DFT results

At the PET-OMAD-S (machine-learned potential) level, AsZr$_2$ (space group I4/mmm, no. 139) (+2% uniaxial deformation along [001], cell otherwise fixed) shows an E(ε) − E(0) of 5.465 meV/atom and a σ (uniaxial, tension positive) of 4.532 GPa.

At the r2SCAN+D3(BJ) level, zirconium ditelluride (space group R-3m, no. 166) (-2.4% strain applied along the [11-20] axis) shows a lattice parameter c of 21.01 Å, a density ρ of 6.091 g/cm3, a mean nearest-neighbor separation of 2.892 Å, a shortest Te–neighbor distance in the first coordination shell of 2.892 Å, a first-shell Te bond distance (max.) of 2.909 Å and an average lateral strain of 0.457 %. In experiments on unstrained ZrTe2 (P-3m1), the density is 6.38 g/cm³.

At the vdW-DF-cx level, NaCu2PSe4 (space group I-42m) shows a volume of 22.4 Å³/atom.

At the HSE12s level, Ag$_2$CuMg (space group I4/mmm, no. 139) ((110) biaxial strain, ε = +2.4%) shows a computed energy gap of 0.00 eV.

According to DFT (PBEsol), CaGa$_2$N$_3$PSi (space group Cm, no. 8) has a volume of 13.7 Å³/atom.

At the DFT (LDA) level, AuRuSn$_4$ (space group P4/mmm, no. 123) shows a ΔE$_f$ of -0.09 eV atom⁻¹.

At the hybrid DFT (HSE06) level, BaCu$_2$Ni (space group R3m, no. 160) shows a ΔE$_f$ of 0.01 eV atom⁻¹.

According to hybrid DFT (HSE06), sodium antimony disulfide (space group R3m, no. 160) has a computed E$_g$^dir of 1.785 eV. When NaSbS2 (alloy, Fm-3m) is measured, the smallest direct gap is 2.0 eV (film, optical absorption).

According to r2SCAN+D3(BJ), LaNbO$_6$Sr$_2$ (space group I4/m, no. 87) (remark: doubtful) has a directional harmonic mean hole mass ⟨1/m$_h$*⟩⁻¹ of 2.373 m₀.

At the PET-OMAD-S (machine-learned potential) level, Au$_2$In$_3$Sb (space group R3m, no. 160) shows a second-order elastic constant C$_{44}$ of 8.07 GPa, an isotropic Poisson ratio (VRH) of 0.451, a longitudinal wave velocity of the polycrystalline aggregate of 2.845 km s⁻¹, a polycrystalline shear wave velocity of 0.853 km s⁻¹ and a θ$_D$ from the mean sound velocity of 100.4 K.

At the DFT (r2SCAN) level, AuCa$_2$ (space group Cmce, no. 64) shows a first-shell Ca bond distance (max.) of 2.957 Å.

At the vdW-DF-C09 level, GeMgO$_6$Sc$_2$ (space group R3, no. 146) (using the MgSc$_2$SnO$_6$ cell parameters) shows a computed energy gap of 3.69 eV.

At the DFT (r2SCAN) level, F$_4$HgSr (space group P4/mmm, no. 123) shows a density ρ of 6.598 g/cm3, a mean nearest-neighbor separation of 2.444 Å, a mean Sr–neighbor distance (8 nearest neighbors) of 2.483 Å and a mean Hg–neighbor distance (8 nearest neighbors) of 2.437 Å.

At the B3LYP level, S$_3$SeZr$_2$ (space group P-3m1, no. 164) shows a computed energy gap of 1.73 eV.

According to DFT (PBEsol), MgS (space group F-43m) (remark: without LO-TO splitting) has an ω$_{max}$(Γ) of 334 cm⁻¹. As measured, MgS (Fm-3m) has a highest zone-centre phonon of 240 cm⁻¹ (infrared spectroscopy).

According to hybrid DFT (HSE06), C$_3$GeSi$_4$ (space group I-42m, no. 121) (+0.5% strain applied along the [110] axis) has a volume of 12.5 Å³/atom.